DFT results

crystal & space group & case & method & remark & result & lab value \\
\hline
BaSrCuO3 (barium strontium copper oxide) & Imm2 & -1.5% biaxial strain in the (001) plane & SevenNet-l3i5 (machine-learned potential) & - & ΔE vs. the undeformed cell 3.588 meV per atom; mean in-plane stress (negative in compression) -2.408 GPa & - \\
Cd2SSe & R-3m & - & rev-vdW-DF2 & - & V/N 22 Å³/atom & - \\
La-Pd compound LaPd5 & P6/mmm & - & MACE-MPA-0 (machine-learned potential) & - & V/N 19 Å³/atom & volume = 17.97 Å³/atom (diffraction) \\
HfZrSe4 (hafnium zirconium selenide) & I-4m2 & +1.5% biaxial strain in the (001) plane & MS2 & - & calculated minimum direct energy gap 0.256 eV & - \\
Mn-Au compound MnAu2 & I4/mmm & - & DFT-PBEsol & - & DOS within ~0.2 eV of EF 0.314 states/eV per atom; Fermi velocity averaged over the Fermi surface 8.092 10⁵ m/s; electron spin polarization in an energy window around EF -0.45 %; maximum local spin moment 3.698 Bohr magnetons & ordered moment = 3 μB (CaC2 type, for Mn) \\
NbTaV2Si4 (niobium tantalum vanadium silicide) & Pmmm & at 4 GPa & DFT-PBEsol & - & V/N 14 Å³/atom & - \\
Ta4NbCr3C4 (tantalum niobium chromium carbide) & Pm & - & MACE-MPA-0 (machine-learned potential) & - & incompressibility 228 GPa & - \\
VZrC2 (vanadium zirconium carbide) & P4/mmm & - & DFT-PBE & - & DOS within ~0.2 eV of EF 0.495 states/eV per atom; Fermi velocity averaged over the Fermi surface 3.916 10⁵ m/s; G_VRH 170.7 GPa; Young's modulus E in the Hill approximation 414.4 GPa; stiffness matrix element C11 460.1 GPa; stiffness matrix element C12 148.7 GPa & - \\
Si2GeN4 & P1 & - & DFT-PBEsol & without LO-TO splitting & ω_max(Γ) 999 cm^-1 & - \\
Ba2BiSbO6 & R-3 & -1.6% biaxial strain in the (10-10) plane & DFT-PBEsol & - & ΔE vs. the undeformed cell 4.025 meV per atom; mean in-plane stress (negative in compression) -2.948 GPa & - \\
MgZn3O4 (magnesium zinc oxide) & P3m1 & +3% uniaxial strain along [0001] & DFT-PBE & - & calculated energy band gap 1.2 eV & MgZn3O4 (alloy, P63mc): band gap = 3.83 eV (film, optical absorption) \\
CoNi3Si8 (cobalt nickel silicide) & Cmmm & -1% uniaxial strain along [001] & DFT-PBE & - & DOS within ~0.4 eV of EF 0.213 states/eV per atom; ΔE vs. the undeformed cell 0.755 meV per atom; uniaxial stress (+ tensile, − compressive) -1.864 GPa & - \\
L12 ScIr3 & Pm-3m & - & DFT (LDA) & - & DOS within ~0.2 eV of EF 1.017 states/eV per atom; Fermi velocity averaged over the Fermi surface 4.072 10⁵ m/s & - \\
C1b NiMnSb & - & at 10 GPa & SevenNet-0 (machine-learned potential) & - & V/N 16 Å³/atom & NiMnSb (F-43m) at ambient pressure: volume = 17.35 Å³/atom (diffraction) \\
In2Ga3AlP6 (indium gallium aluminum phosphide) & Cm & +3% uniaxial strain along [010] & GFN1-xTB (tight binding) & - & V/N 24 Å³/atom & - \\
W-Ni compound WNi & P4/mmm & -1.6% biaxial strain in the (001) plane & DFT-r2SCAN & - & softest optical mode frequency at q = 0 (negative if unstable) 173.8 cm^-1 & - \\